We ran HSE on Li3BiS4 in No. 121 and found that its atomic volume is 22 Å3/atom.
When A15 vanadium-gallium in No. 223 is calculated with GGA-PBEsol, the atomic volume is 13 Å3/atom.
When CsRbAuCl in F-43m is calculated with OFR2, the atomic volume is 34 Å3/atom.
When TiPt4Al in Cmmm is calculated with r²SCAN, the atomic volume is 15 Å3/atom.
We ran HSE on Zr2TaN3 in No. 71 and found that its atomic volume is 11 Å3/atom.
We ran DFT-LDA on SrPb2Bi in No. 123 (+0.8% (110) biaxial strain) and found that its atomic volume is 30 Å3/atom.
We ran r²SCAN on B2PAs in I-42d (-0.8% biaxial strain in the (100) plane) and found that its atomic volume is 12 Å3/atom.
We ran PET-OMat-S+D3(BJ) (machine-learned potential) on HgSb2S4 in No. 12 and found that its atomic volume is 24 Å3/atom.
When Rb2MgSiTe4 in No. 121 is calculated with r²SCAN, the atomic volume is 36 Å3/atom.
When Zr3SiSe in No. 63 (+1.6% (001) biaxial strain) is calculated with HISS, the atomic volume is 21 Å3/atom.
When Mg2AsP7 in No. 1 (-2% (001) biaxial strain) is calculated with PBEsol0+SOC, the atomic volume is 19 Å3/atom.
When anatase-type zirconia (at 12 gigapascals) is calculated with GGA-PBEsol, the atomic volume is 13 Å3/atom. When ZrO2 (P21/c) at ambient pressure is measured, the volume is 11.88 Å³/atom (diffraction).
We ran HSE12s on LaCu2Al3 in No. 191 and found that its atomic volume is 18 Å3/atom.
When β-Ti3Au in Pm-3n is calculated with DFT-LDA, the atomic volume is 16 Å3/atom. Experiment gives Ti3Au (Pm-3n) a volume of 16.54 Å³/atom (diffraction).
When Sn2Si3C4Ge in No. 160 (at 6 gigapascals) is calculated with DFT-LDA, the atomic volume is 13 Å3/atom.
We ran GGA-PBEsol on BaMg in No. 63 and found that its atomic volume is 40 Å3/atom.
When ScGaN2 in No. 1 is calculated with r²SCAN, the atomic volume is 13 Å3/atom.
When GaSb in P42/mnm is calculated with GGA-PBEsol, the atomic volume is 30 Å3/atom.
When α-tin (+3% (001) biaxial strain) is calculated with GFN1-xTB (tight binding), the atomic volume is 35 Å3/atom. Experimentally, unstrained Sn (Fd-3m) has a volume of 34.19 Å³/atom (diffraction).
When GaAlP2 in No. 115 is calculated with r²SCAN, the atomic volume is 20 Å3/atom.
We ran HSE on Rb4SSe in No. 123 and found that its atomic volume is 41 Å3/atom.
When AuSb in No. 63 is calculated with PET-OMAD-S (machine-learned potential) (remark: doubtful: it relaxed to a cell whose proportions differ from the given one's by over 8%), the atomic volume is 23 Å3/atom.
When cubic strontium ferrate(IV) (uniaxial strain ε = +3% along [001]) is calculated with MACE-MPA-0 (machine-learned potential), the atomic volume is 12 Å3/atom.
When CdSnO3 (cadmium metastannate) in No. 161 is calculated with GGA-PBEsol, the atomic volume is 12 Å3/atom.
When Ti2Cu in I4/mmm is calculated with MACE-MPA-0 (machine-learned potential), the atomic volume is 15 Å3/atom.
We ran HSE on cubic cadmium peroxide (-3.6% (110) biaxial strain) and found that its atomic volume is 12 Å3/atom.
When Al3GaN2As2 in No. 38 is calculated with GGA-PBEsol, the atomic volume is 16 Å3/atom.
When ZnAl2SnBi4 in No. 121 is calculated with DFT-LDA, the atomic volume is 32 Å3/atom.
When Rb5LiO6 in No. 44 is calculated with vdW-DF2, the atomic volume is 22 Å3/atom.
When AgGaSe2O8 in No. 12 is calculated with GGA-PBEsol, the atomic volume is 13 Å3/atom.
When BaTe3 in C2/m is calculated with r²SCAN+D3(BJ), the atomic volume is 37 Å3/atom.
When PdIn2 in No. 140 (-0.8% (100) biaxial strain) is calculated with GGA-PBEsol, the atomic volume is 20 Å3/atom.